Calculated properties

According to HSEsol, ScPb$_2$BiO$_6$ [Fm$\bar{3}$m] has a theoretical lowest direct bandgap of 3.503 eV.

At the PBE level, MgCdZnTe$_3$ [P3m1] shows a density of states within about 0.2 eV of the Fermi energy of 0.335 states/eV per atom.

According to PBE+D3(BJ), Cd$_3$In [Immm] (+0.8% uniaxial strain along [100]) has a mean atomic volume of 23 Å³ per atom.

According to PW91, MoIr [P$\bar{6}$m2] has a mean atomic volume of 15 Å³ per atom. As measured, MoIr (Pmma) has a volume of 14.64 Å³/atom (diffraction).

At the non-SCC DFTB (tight binding) level, high quartz (silica) (-1.2% biaxial strain in the (0001) plane) shows a mean atomic volume of 13 Å³ per atom. In the lab, unstrained SiO2 (P6222) shows a volume of 13.23 Å³/atom (diffraction).

At the MACE-MPA-0 (machine-learned potential) level, gallium niobate [P2$_1$/c] (remark: without LO-TO splitting) shows a top zone-centre optical mode of 724 cm⁻¹.

At the PBE level, rutile tin dioxide [P4$_2$/mnm] (+1.12% shear strain between [100] and [001]) shows a reciprocal of the direction-averaged inverse hole effective mass of 1.503 m_e.

According to PBEsol, Sn2CSi [P3m1] has a theoretical band gap E$_g$ of 0.0 eV.

According to r2SCAN, a sheet of InGaSSe has a reciprocal of the direction-averaged inverse hole effective mass of 0.307 m_e.

According to r2SCAN, monoclinic InAgCl₄ [C2/m, monoclinic] (remark: doubtful) has a reciprocal of the direction-averaged inverse hole effective mass of 2.682 m_e.

At the LDA level, a sheet of SnSeTe shows a density of states within about 0.2 eV of the Fermi energy of 0.392 states/eV per atom.

At the r2SCAN level, MnP-type PdSn (+1% biaxial strain in the (100) plane) shows a unit-cell parameter a of 6.078 Å, a lattice parameter b of 3.957 Å, a c lattice constant of 6.540 Å, a density of 9.506 g cm⁻³, a mean distance to the closest neighbouring atom of 2.669 Å and a shortest Pd–neighbor distance in the first coordination shell of 2.669 Å. Experiment gives PdSn (oP8, Pnma) a = 6.13 Å (on the paper's own axes).

At the LDA level, InGaS$_2$ [R3m] shows a mean atomic volume of 23 Å³ per atom.

According to MACE-MPA-0+D3(BJ) (machine-learned potential), ZnScAlO4 [Imma] has a bulk modulus B of 181 GPa.

At the r2SCAN+D4 level, sulfur [P3$_1$21] (+0.75% biaxial strain in the (0001) plane) shows a mean atomic volume of 26 Å³ per atom. Experiment gives unstrained S (Fddd) a volume of 25.76 Å³/atom (298 K, diffraction).

According to r2SCAN+rVV10, lithium tetrabromoaluminate [P$\bar{4}$m2] has a mean atomic volume of 25 Å³ per atom.

According to PBE+D3(BJ), HgZn$_2$PSb [P4mm] has a density of 6.964 g cm⁻³, a mean distance to the closest neighbouring atom of 2.611 Å and a unit-cell parameter a of 3.825 Å.

At the r2SCAN level, Y$_2$ScInN$_4$ [R3m] (-4.5% biaxial strain in the (0001) plane) shows a mean atomic volume of 12 Å³ per atom.

According to LAK, PdCo$_3$Ge$_4$ [Pm] (remark: doubtful: it includes the strain energy of another functional's geometry) has a formation energy of 0.0 eV per atom.

According to PBE, CoBiSb [P2$_1$/c] has a theoretical E$_g$ sampled on the k-grid (possibly larger than the full-zone gap, set to 0 when less than 0.1 eV) of 0.00 eV.

According to PBE+D3(BJ), NbW$_3$Se$_8$ [Imm2] (at 6 GPa) has a mean atomic volume of 18 Å³ per atom.

At the PBEsol level, Ta$_3$NbCo$_8$ [P3m1] shows a density of states within about 0.4 eV of the Fermi energy of 1.441 states/eV per atom, a degree of spin polarisation around E$_F$ of -1.37 % and a maximum spin magnetic moment on a single atom of 0.073 μ_B.

At the LDA level, NbRe$_3$S$_4$Te$_4$ [R3m] shows a mean atomic volume of 21 Å³ per atom.

At the HSE06@PBE level, a sheet of BiSbSeTe$_2$ shows a theoretical band gap E$_g$ of 1.1 eV.

According to PBE, NbWS$_4$ [Cmmm] has a formation energy of -0.6 eV per atom.

According to PET-OMAD-S (machine-learned potential), Nb$_8$CN$_7$ [C2/m] (-1% uniaxial strain along [100]) has a mean atomic volume of 10 Å³ per atom.

According to HSE06@PBE, a sheet of In6TeS2Se3 (+2.4% biaxial strain in its plane) (remark: doubtful) has an electron affinity (EA) of 4.5 eV.

According to rev-vdW-DF2, MgSnS$_2$ [P4mm] has a reciprocal of the direction-averaged inverse hole effective mass of 0.727 m_e.

According to RPBE, Hf3Ti5N8 [P2/m] has a density of states within about 0.4 eV of the Fermi energy of 0.397 states/eV per atom.

At the PBEsol level, Ba$_3$SrTe$_4$ [Pm$\bar{3}$m] (+2% uniaxial strain along [110]) shows a reciprocal of the direction-averaged inverse hole effective mass of 0.355 m_e, a strain energy per atom of 1.840 meV atom⁻¹ and an applied uniaxial stress (σ > 0 for tension) of 0.731 GPa.

According to LDA, gallium-II [I$\bar{4}$3d] (+3% uniaxial strain along [110]) has a density of states within about 0.2 eV of the Fermi energy of 0.438 states/eV per atom.

According to PW91, hafnium germanate [P$\bar{4}$2$_1$m] (-1.2% biaxial strain in the (001) plane) has a reciprocal of the direction-averaged inverse hole effective mass of 1.915 m_e.